TlBiS2 in R-3m, no. 166 (at 0.5 GPa) was studied in DFT-LDA, where its volume equals 25 Å³ per atom. In experiments on TlBiS2 (R-3m) at ambient pressure, the volume is 26.59 Å³/atom (295 K, diffraction).
Within r2SCAN meta-GGA, PbSnZn2Te4 in I-4 is found to have a volume of 36 Å³ per atom.
Within N12, Co2Fe3 in C2/m (-2.4% biaxial strain in the (001) plane) is found to have a volume of 11 Å³ per atom.
Within SevenNet-l3i5 (machine-learned potential), NiCuTe in F-43m, no. 216 (at 10 GPa) is found to have a volume of 16 Å³ per atom.